Computed values

crystal	symmetry	system	functional	remark	volume per atom [Å³ per atom]	lab value
ordered HfS₁.₅Te₀.₅	P3m1	-	PBE+D3(BJ)	-	23	-
Zn₇S₆Se	Imm2	-	r2SCAN	-	20	-
V2W2Se7Te	P3m1	-	PBE+D3(BJ)	-	20	-
SrCaTi₂O₆	Cmmm	(001) in-plane biaxial strain of +1%	PBE	-	12	-
NaLiV₂Se₄	P2/m	uniaxially strained by +1.5% along [001]	MACE-MPA-0 (machine-learned potential)	-	21	-
pyrite-type ruthenium disulfide	Pa3̄	-	PET-OMat-S (machine-learned potential)	-	15	volume = 14.72 Å³/atom (diffraction)
Cd2MnZnTe4	Cm	+3% uniaxial strain along [100]	SevenNet-0+D3(BJ) (machine-learned potential)	-	32	-
hexagonal-diamond Ge	P63/mmc	+3% uniaxial strain along [11-20]	GFN1-xTB (tight binding)	-	25	unstrained Ge (Fd-3m): volume = 22.63 Å³/atom (298 K, diffraction)
InAlNSb	P3m1	-	SevenNet-0 (machine-learned potential)	-	22	-
1T-nickel ditelluride	-	(0001) in-plane biaxial strain of +1%	PBE+D3(BJ)	-	22	unstrained NiTe2 (P-3m1): volume = 22.94 Å³/atom (diffraction)
LiRu₂CuO₆	R32	-	PBE	-	10	-
RbK₂Mn₂F₇	I4/mmm	(001) in-plane biaxial strain of +0.5%	PBE	not the ground state	17	-
h-scandium nitride	-	-	PBE	-	14	ScN (Fm-3m): volume = 11.39 Å³/atom (diffraction)
La₂AuGe₃Si₃	Amm2	external pressure of 4 GPa	PBE	-	21	-
Ir2Pt2GeSi3	Pm	-	PBE	-	15	-
CrNbS₂Se₂	P2/m	uniaxially strained by +1.2% along [010]	rev-vdW-DF2	-	20	-
LaYGa2O6	P4/mmm	-	PBE	-	12	-
Ag2PbO2	C2/c	-	vdW-DF-cx	doubtful: it relaxed to a cell whose proportions differ from the given one's by over 8%	17	volume = 17.30 Å³/atom (diffraction)
Chevrel-phase LiMo₆Se₈	-	uniaxially strained by +2% along [11̄00]	PET-OMat-S (machine-learned potential)	-	21	-
monoclinic cobalt monogermanide	-	-	PBEsol	-	13	-
TaMn₆Al₃As₃	P6̄m2	(0001) in-plane biaxial strain of -2.4%	MACE-MPA-0 (machine-learned potential)	-	13	-
Nb2O5	I4/mmm	-	PBEsol	-	19	Nb2O5 (C2/c): volume = 11.91 Å³/atom (diffraction)
YScB₂N₄	Cm	-	PBE	-	13	-
Mg₂ZnCl₆	C2/m	-	LDA	-	21	-
RuGe₂	Cmce	(001) in-plane biaxial strain of -1%	PBEsol	-	16	-
ZrWC₂	P6̄m2	(0001) in-plane biaxial strain of -2%	PBEsol	-	11	-
Li4AgF5	I4/mmm	-	PBE	-	11	-
antiperovskite Cr₃GaN	-	(001) in-plane biaxial strain of -2.4%	PBEsol	-	10	-
LiAg7	Fm-3m	-	PET-OMAD-S (machine-learned potential)	-	16	-
copper	-	-	PBE+SOC	-	12	volume = 11.83 Å³/atom (diffraction)
ordered MgS₀.₆₂₅Se₀.₃₇₅	P3m1	-	r2SCAN	-	24	-
body-centered tetragonal zinc oxide	-	-	SevenNet-0+D3(BJ) (machine-learned potential)	-	13	ZnO (P63mc): volume = 11.90 Å³/atom (293 K, diffraction)